DFT results

- KYSn2O6 (space group P4/mmm): MACE-MPA-0 (machine-learned potential) G_H 87.69 GPa, Young's modulus (Voigt–Reuss–Hill average) 220.9 GPa, single-crystal elastic constant C11 279.8 GPa, single-crystal elastic constant C12 72.85 GPa, single-crystal elastic constant C13 91.47 GPa, single-crystal elastic constant C33 308.8 GPa
- In4O4SeTe (space group C2/m), on the lattice of Bi4O4SeTe: GGA-PBE avg. NN distance r_NN 2.482 Å, mean distance d_avg of the 4 nearest atoms from the In site 2.245 Å
- cubic ordered LiBr0.75Cl0.25 (space group Pm-3m): GGA-PBE V/N 20.0 Å³/atom
- GeBi2Sb2Te7 (space group P3m1): rev-vdW-DF2 (remark: doubtful: the gap is so narrow that the bands may be inverted) directionally averaged hole effective mass (harmonic mean) 0.062 mₑ
- monoclinic ordered CdSe0.375Te0.625 (space group Pm), ordered, space group Pm, 50% unlike pairs: DFT-LDA energy measured from that of the Pm ordering with an unlike-pair fraction of 46% -4.619 meV per atom
- Pt4Ni4GeSi7 (space group Pm): GGA-PBE shortest bond length from Ge to its first coordination sphere 2.427 Å, first-shell Ge bond distance (max.) 2.710 Å
- tetragonal Ca2SbTaO6 (space group I4/m), pressurized to 6 GPa: r2SCAN+D3(BJ) directionally averaged hole effective mass (harmonic mean) 0.352 mₑ
- hexagonal potassium gold oxide (KAuO) (space group P63/mmc): GGA-PBEsol density 7.218 g/cm³, avg. NN distance r_NN 2.544 Å, lattice parameter along the a axis 3.872 Å, c 8.931 Å, mean distance d_avg of the 3 nearest atoms from the Au site 2.236 Å
- tetragonal lead phosphide (Pb4P) (space group I4/mmm): GGA-PBEsol density of states within about 0.2 eV of the Fermi energy 0.449 states/eV per atom
- monoclinic hafnium vanadium selenide (HfVSe4) (space group P2/m), +1.5% (100) biaxial strain, out-of-plane dimension fixed: PBE+D3(BJ) largest local spin magnetic moment μ_spin 1.267 Bohr magnetons, elastic strain energy 3.965 meV per atom, mean biaxial stress (tension positive) 1.983 GPa
- monoclinic Pd2Ni2SiGe3 (space group Pm), (001) plane strained biaxially by +3%: r²SCAN density of states within about 0.2 eV of the Fermi energy 0.259 states/eV per atom
- orthorhombic Mo-Ir-Cu compound Mo2IrCu (space group Pmm2): GGA-PBE DOS at the Fermi level 0.695 states/eV per atom, Fermi-surface average of v_F 3.978 10⁵ m/s
- MoSeTe (space group P3m1), +1.5% shear strain between [11-20] and [0001]: DFT-LDA (remark: doubtful: the gap is so narrow that the bands may be crossed or inverted) calculated minimum direct band gap 0.826 eV
- tetragonal ordered Cd0.5Hg0.5Se (space group P-4m2), +1% (001) biaxial strain, out-of-plane dimension fixed: GGA-PBEsol lowest zone-center optical phonon frequency (negative if imaginary) 29.28 1/cm
- rhombohedral yttrium orthoaluminate (space group R-3c): GGA-PBEsol (remark: doubtful) lowest zone-center optical phonon frequency (negative if imaginary) 12.66 1/cm
- hexagonal close-packed nickel: DFT-LDA (remark: doubtful: it includes the strain energy of another functional's geometry) energy relative to fcc 27.42 meV per atom
- monoclinic W2V2S3Se5 (space group Pm), lattice fixed to that of W2Mo2S3Se5: optB88-vdW (remark: doubtful) density of states within about 0.4 eV of the Fermi energy 0.502 states/eV per atom
- Bi2Sb2SeTe5 (space group Cm): PBE+D3(BJ) heat of formation -0.14 eV atom⁻¹
- cubic Fe-Co-Pt compound Fe4Co3Pt (space group Im-3m): EAM (force field) (remark: without LO-TO splitting) maximum zone-center phonon frequency (no LO-TO splitting) 322 1/cm
- monoclinic sodium lithium fluoride (NaLi2F3) (space group P2/m), (010) plane strained biaxially by +1%: PET-MAD-S 1.6 (machine-learned potential) elastic strain energy 0.728 meV per atom, mean biaxial stress (tension positive) 1.222 GPa
- rhombohedral IGZO (space group R3m), ε_[0001] = +3%, uniaxial: GGA-PBE calculated bandgap energy 1.22 eV; vs experiment: unstrained InGaZnO4 (R-3m): band gap 3.27 eV (powder, optical gap)
- trigonal Al3PAsSb (space group P3m1), applied [0001]–[11-20] shear of +1.5%: r²SCAN (remark: without LO-TO splitting) maximum zone-center phonon frequency (no LO-TO splitting) 433 1/cm
- trigonal ordered Ga0.5Al0.5N (space group P3m1), (0001) plane strained biaxially by +0.8%: GGA-PBEsol effective mass of electrons 0.25 mₑ
- trigonal indium gallium aluminum antimonide (InGaAlSb3) (space group P3m1): GGA-PBE K_0 43 GPa
- orthorhombic B4N3As (space group Pmm2): GFN1-xTB (tight binding) (remark: doubtful: it relaxed to a cell whose proportions differ from the given one's by over 8%) V/N 10.3 Å³/atom
- HgZn3S4 (space group P3m1), -0.75% biaxial strain in the (0001) plane: Stillinger-Weber (force field) V/N 20.9 Å³/atom
- orthorhombic barium tin titanium oxide (Ba2SnTiO6) (space group Amm2), uniaxially strained by +1.5% along [001], zero transverse strain: HSE06+D3(BJ) calculated bandgap energy 3.81 eV
- tetragonal strontium scandium lead oxide (SrSc2PbO6) (space group P4/mmm), pressurized to 3 GPa: GGA-PBEsol density of states within about 0.2 eV of the Fermi energy 0.967 states/eV per atom
- Sb2GaP2As (space group P3m1), on the lattice of In2GaP2As: GGA-PBE density of states within about 0.2 eV of the Fermi energy 0.473 states/eV per atom
- tetragonal lanthanum aluminum silicide (LaAlSi) (space group I41md), (001) plane strained biaxially by +2%: GGA-PBE elastic strain energy 7.716 meV per atom, mean biaxial stress (tension positive) 2.663 GPa
- tetragonal ordered MgS0.8Te0.2 (space group I4/m): GGA-PBEsol directionally averaged hole effective mass (harmonic mean) 0.829 mₑ
- ReMoO6 (space group P4/mmm), -1% uniaxial strain along [100]: r²SCAN density of states within about 0.2 eV of the Fermi energy 0.156 states/eV per atom, elastic strain energy 2.708 meV per atom, uniaxial stress (tension positive) -6.618 GPa